* CaF2-type cobalt disilicide, -3% biaxial strain in the (001) plane: GFN1-xTB (tight binding) average volume per atom 13.5 Å³/atom [observed: unstrained CoSi2 (Fm-3m): volume 12.87 Å³/atom (diffraction)]
* Al8Te4Se3S in P3m1, -3.6% biaxial strain in the (0001) plane, other dimensions held: r²SCAN+D3(BJ) harmonic average of the effective mass of holes over crystal directions 0.321 m_e, E_strained − E_unstrained 27.38 meV/atom, average in-plane stress (σxx + σyy)/2 (tensile > 0) -4.748 GPa
* CuW in P4/mmm, -1% biaxial strain in the (001) plane: GGA-PBE calculated energy gap 0.00 eV
* ZrSnO4 in P-3m1, -0.75% biaxial strain in the (0001) plane: GW (G0W0 from PBE) calculated energy gap 3.76 eV
* ZrSi5N8 in I-4: PET-MAD-S 1.6 (machine-learned potential) (remark: without LO-TO splitting) maximum zone-center phonon frequency (no LO-TO splitting) 990 cm⁻¹
* Ge2HfSnO6 in I4mm, at 6 GPa: GGA-PBE average volume per atom 13.2 Å³/atom
* TiZrHf2O8 in C222, +1.5% biaxial strain in the (001) plane: HSE calculated lowest direct bandgap 4.665 eV
* SnSiO4 in Cmmm, +6.75% shear strain between [001] and [010]: GGA-PBEsol calculated lowest direct bandgap 2.019 eV